DFT results

Formula	Space group	Functional	Volume [Å³ per atom]	experimental value
Zr<sub>3</sub>In<sub>2</sub>N<sub>2</sub>	No. 166	r²SCAN	16.9	-
Co9Ga8Sb2	P-1	r²SCAN	12.9	-
hafnium(IV) silicate	No. 14	r²SCAN	10.3	HfSiO4 (I41/amd): volume 10.73 Å³/atom (diffraction)
MgSiO3	Pmma	r²SCAN	11.1	MgSiO3 (Pbca): volume 10.42 Å³/atom (diffraction)